Calculated properties

According to r2SCAN meta-GGA, Sr₂ScAlO₅ (Ima2) has a highest phonon frequency of 876 cm-1, a highest longitudinal phonon frequency at gamma of 874 cm-1, a mean phonon frequency of 340 cm-1, a Debye temperature of the mean phonon frequency of 653 K, a widest phonon gap of 0 cm-1 and a zero point energy of 63.3 meV/atom. According to r²SCAN+U, BiCr2WO8 (Cmmm) (remark: has imaginary modes; may be too low, without LO-TO splitting) has a highest phonon frequency of 850 cm-1. At the r2SCAN meta-GGA level, KNaTiO₃ (C2/c) shows a highest phonon frequency of 866 cm-1, a highest longitudinal phonon frequency at gamma of 866 cm-1, a mean phonon frequency of 321 cm-1, a Debye temperature of the mean phonon frequency of 617 K, a widest phonon gap of 50 cm-1 and a zero point energy of 59.8 meV/atom. According to r2SCAN meta-GGA, hexagonal NiSe (P63/mmc) has a highest phonon frequency of 232 cm-1, a highest longitudinal phonon frequency at gamma of 221 cm-1, a mean phonon frequency of 154 cm-1, a Debye temperature of the mean phonon frequency of 296 K, a widest phonon gap of 0 cm-1 and a zero point energy of 28.7 meV/atom. According to r2SCAN meta-GGA, diamond cubic Si (Fd-3m) has a highest phonon frequency of 518 cm-1, a mean phonon frequency of 337 cm-1, a Debye temperature of the mean phonon frequency of 646 K, a widest phonon gap of 0 cm-1, a zero point energy of 62.6 meV/atom and an isochoric specific heat at 298 K of 0.702 J/(g K). Experimentally, it has a Debye temperature of 647 K (calorimetric, low-temperature limit, T to 0 K). At the r2SCAN meta-GGA level, Cd₂OS (Cmc2₁) shows a highest phonon frequency of 513 cm-1, a highest longitudinal phonon frequency at gamma of 512 cm-1, a mean phonon frequency of 203 cm-1, a Debye temperature of the mean phonon frequency of 389 K, a widest phonon gap of 34 cm-1 and a zero point energy of 37.7 meV/atom. At the r2SCAN meta-GGA level, Nb₂FePtSn₂ (I4̄2d) shows a highest phonon frequency of 312 cm-1, a highest longitudinal phonon frequency at gamma of 312 cm-1, a mean phonon frequency of 178 cm-1, a Debye temperature of the mean phonon frequency of 341 K, a widest phonon gap of 0 cm-1 and a zero point energy of 33.0 meV/atom. At the r²SCAN+U+rVV10 level, Rb₂CoI₄ (P2₁/m) shows a highest phonon frequency of 219 cm-1 and a highest longitudinal phonon frequency at gamma of 218 cm-1. According to r²SCAN+U, CuFeAlO₄ (P2₁) has a highest phonon frequency of 761 cm-1, a highest longitudinal phonon frequency at gamma of 761 cm-1, a mean phonon frequency of 391 cm-1, a Debye temperature of the mean phonon frequency of 749 K, a widest phonon gap of 7 cm-1 and a zero point energy of 72.6 meV/atom. At the r²SCAN+U level, LiCaVF₆ (P312) shows a highest phonon frequency of 624 cm-1, a highest longitudinal phonon frequency at gamma of 624 cm-1, a mean phonon frequency of 287 cm-1, a Debye temperature of the mean phonon frequency of 551 K, a widest phonon gap of 20 cm-1 and a zero point energy of 53.4 meV/atom. According to r2SCAN meta-GGA, TmTl₃ (Pm3̄m) has a highest phonon frequency of 110 cm-1, a mean phonon frequency of 65 cm-1, a Debye temperature of the mean phonon frequency of 124 K, a widest phonon gap of 0 cm-1, a zero point energy of 12.1 meV/atom and an isochoric specific heat at 298 K of 0.126 J/(g K). According to r2SCAN meta-GGA, CaRuO₃ (Cmcm) has a highest phonon frequency of 732 cm-1, a highest longitudinal phonon frequency at gamma of 732 cm-1, a mean phonon frequency of 356 cm-1, a Debye temperature of the mean phonon frequency of 683 K, a widest phonon gap of 0 cm-1 and a zero point energy of 66.2 meV/atom. Experimentally, it has a Debye temperature of 607 K (polycrystal, calorimetric, low-temperature heat capacity).